compound & symmetry & functional & remark & result & measured \\
\hline
wurtzite AlSb & P63mc & DFT (PBE) & - & empirically predicted hardness H$_V$ 4.300 GPa; transverse acoustic velocity v$_T$ in polycrystalline form 2.632 km/s; Debye temperature from elastic wave velocities 280.2 K & AlSb (F-43m): Knoop hardness 4 GPa, transverse speed of sound 2.84 km/s, Debye temperature 292 K (referred to 0 K) \\
gray tin (Sn) & - & rVV10 & - & empirically predicted hardness H$_V$ 2.782 GPa; longitudinal acoustic velocity (polycrystalline average) 3.375 km/s; transverse acoustic velocity v$_T$ in polycrystalline form 1.873 km/s; Debye temperature from elastic wave velocities 185.5 K & Debye temperature 210 K (gray); Sn (I41/amd): Knoop hardness 7.2 kgf/mm² (polycrystal, 50 g load), longitudinal speed of sound 3.43 km/s, transverse speed of sound 1.67 km/s (polycrystal, 295 K) \\
zinc-blende InSb & F-43m & DFT (PBE) & doubtful & empirically predicted hardness H$_V$ 2.791 GPa; longitudinal acoustic velocity (polycrystalline average) 3.380 km/s; transverse acoustic velocity v$_T$ in polycrystalline form 1.856 km/s; Debye temperature from elastic wave velocities 185.5 K & Knoop hardness 223 kgf/mm² (zincblende, 300 K), longitudinal speed of sound 3.59 km/s (293 K), transverse speed of sound 1.91 km/s (293 K), Debye temperature 200 K (calorimetric, limit at 0 K) \\
C & Fd-3m & CHGNet 0.3.0 (machine-learned potential) & - & empirically predicted hardness H$_V$ 37.08 GPa; longitudinal acoustic velocity (polycrystalline average) 13.59 km/s; transverse acoustic velocity v$_T$ in polycrystalline form 8.378 km/s; Debye temperature from elastic wave velocities 1540 K & Knoop hardness 68.65 GPa (diamond, 298 K), longitudinal speed of sound 18000 m/s (diamond), transverse speed of sound 12.304 km/s (cubic, 0 K), Debye temperature 1860 K (diamond) \\
diamond cubic Si & - & GFN1-xTB (tight binding) & - & empirically predicted hardness H$_V$ 7.093 GPa; longitudinal acoustic velocity (polycrystalline average) 8.314 km/s; transverse acoustic velocity v$_T$ in polycrystalline form 4.706 km/s; Debye temperature from elastic wave velocities 556.2 K & Vickers hardness 12 GPa, longitudinal speed of sound 8.47 km/s, transverse speed of sound 5.35 km/s (298 K, isotropic average from elastic moduli), Debye temperature 645 K (diamond, 300 K) \\
zinc blende InN & - & r2SCAN meta-GGA & - & empirically predicted hardness H$_V$ 8.330 GPa; longitudinal acoustic velocity (polycrystalline average) 5.578 km/s; transverse acoustic velocity v$_T$ in polycrystalline form 2.843 km/s; Debye temperature from elastic wave velocities 379.0 K & InN (P63mc): Debye temperature 660 K (calorimetric, fit over narrow temperature range, heat capacity Debye fit); InN (wurtzite, P63mc): Knoop hardness 1140 kgf/mm² \\
ordered InSb$_{0.25}$As$_{0.75}$ & P-43m, cubic & DFT-LDA & - & empirically predicted hardness H$_V$ 3.906 GPa; longitudinal acoustic velocity (polycrystalline average) 3.960 km/s; transverse acoustic velocity v$_T$ in polycrystalline form 2.122 km/s; Debye temperature from elastic wave velocities 229.3 K & - \\
zinc blende InP & - & GFN1-xTB (tight binding) & - & empirically predicted hardness H$_V$ 3.926 GPa; longitudinal acoustic velocity (polycrystalline average) 4.756 km/s; transverse acoustic velocity v$_T$ in polycrystalline form 2.393 km/s; Debye temperature from elastic wave velocities 267.4 K & nanoindentation hardness 5.1 GPa, longitudinal speed of sound 5.13 km/s, transverse speed of sound 3.1 km/s, Debye temperature 321 K (zincblende, 0 K) \\